Calculated properties

GGA-PBE run on 4H-Cu (space group #194), +1.5% strain along [11-20], no Poisson relaxation finished: Fermi-level density of states = 0.299 states/eV per atom, mean Fermi speed = 9.894 10⁵ m/s
r2SCAN meta-GGA run on BiInSb2Te6 (space group #160), at 2 GPa finished: Fermi-level density of states = 0.021 states/eV per atom
optB88-vdW run on HfSi (space group Pm-3m) finished: Fermi-level density of states = 1.266 states/eV per atom
AM05 run on NiZnGa2 (space group #164), at 2 GPa finished: Fermi-level density of states = 0.481 states/eV per atom, mean Fermi speed = 8.261 10⁵ m/s
r2SCAN meta-GGA run on Al3Sn (space group #139) finished: Fermi-level density of states = 0.383 states/eV per atom, mean Fermi speed = 13.94 10⁵ m/s
LDA+SOC run on TaMoS2Se2 (space group P3m1) finished: Fermi-level density of states = 0.446 states/eV per atom
PBE+SOC run on cubic TaC finished: Fermi-level density of states = 0.308 states/eV per atom, mean Fermi speed = 9.866 10⁵ m/s
GGA-PBEsol run on Hg2Ga (space group #189) finished: Fermi-level density of states = 0.371 states/eV per atom
revPBE run on L12 FeNi3 (space group #221) finished: Fermi-level density of states = 0.822 states/eV per atom, mean Fermi speed = 2.855 10⁵ m/s, spin polarization around the Fermi energy = -61.70 %, maximum atom-resolved spin moment = 2.963 μB [experiment: ordered moment 2.97 μB (for Fe, neutron diffraction)]
DFT-LDA run on CoNiSi (space group #216), cell parameters taken from PtNiSi finished: Fermi-level density of states = 2.124 states/eV per atom, mean Fermi speed = 1.428 10⁵ m/s, spin polarization around the Fermi energy = -74.44 %, maximum atom-resolved spin moment = 1.396 μB
r2SCAN meta-GGA run on HfWN2 (space group #164) finished: Fermi-level density of states = 0.167 states/eV per atom, mean Fermi speed = 4.343 10⁵ m/s
GGA-PBEsol run on PtPdZn2 (space group #47), (001) plane strained biaxially by +1% finished: Fermi-level density of states = 0.201 states/eV per atom, mean Fermi speed = 11.08 10⁵ m/s, strain energy = 2.466 meV atom⁻¹, average of the two in-plane principal stresses (tension taken as positive) = 2.982 GPa
GGA-PBEsol run on Pb2ZrTaO6 (space group #225) finished: Fermi-level density of states = 0.429 states/eV per atom
DFT-LDA run on Al (space group #225), (110) in-plane biaxial strain of -3.6%, no out-of-plane cell relaxation finished: Fermi-level density of states = 0.381 states/eV per atom, mean Fermi speed = 14.42 10⁵ m/s
GGA-PBEsol run on Co2ZrSi2 (space group #139), (001) plane strained biaxially by -1.5% finished: Fermi-level density of states = 0.441 states/eV per atom, strain energy = 7.026 meV atom⁻¹, average of the two in-plane principal stresses (tension taken as positive) = -5.969 GPa
DFT-LDA run on MnFeBr4, sheet, +4% uniaxial strain in its plane, at right angles to a shortest lattice vector finished: Fermi-level density of states = 1.135 states/eV per atom, spin polarization around the Fermi energy = -100 %, maximum atom-resolved spin moment = 4.333 μB
GGA-PBEsol run on Sc3GaN (space group #221) finished: Fermi-level density of states = 0.425 states/eV per atom, VRH shear modulus G = 93.57 GPa, Young's modulus (Voigt–Reuss–Hill average) = 222.8 GPa, elastic stiffness c11 = 260.6 GPa, elastic stiffness c12 = 49.57 GPa, elastic stiffness c44 = 86.34 GPa
GGA-PBE run on TbAs (space group #225) finished: Fermi-level density of states = 0.300 states/eV per atom, mean Fermi speed = 2.047 10⁵ m/s, spin polarization around the Fermi energy = -60.88 %, maximum atom-resolved spin moment = 5.881 μB [experiment: ordered moment 7.7 μB (powder, for Tb, neutron diffraction)]
DFT-LDA run on In2SbBi (space group #99), at 1.5 GPa finished: Fermi-level density of states = 0.288 states/eV per atom
r2SCAN meta-GGA run on Ta2MoHg (space group #225), at 8 GPa (remark: doubtful) finished: Fermi-level density of states = 0.166 states/eV per atom, mean Fermi speed = 2.380 10⁵ m/s
LDA (VWN) run on PdPbBi (space group I4mm), +1.5% biaxial strain in the (001) plane, other dimensions held finished: Fermi-level density of states = 0.445 states/eV per atom, mean Fermi speed = 8.343 10⁵ m/s
WC run on TaNbP2 (space group #187), at 3 GPa finished: Fermi-level density of states = 0.621 states/eV per atom, mean Fermi speed = 3.431 10⁵ m/s
r2SCAN meta-GGA run on Mg6LaPd (space group #38), at 1.5 GPa (remark: doubtful) finished: Fermi-level density of states = 0.612 states/eV per atom
r2SCAN meta-GGA run on SiSn (space group #225) finished: Fermi-level density of states = 0.512 states/eV per atom, mean Fermi speed = 12.90 10⁵ m/s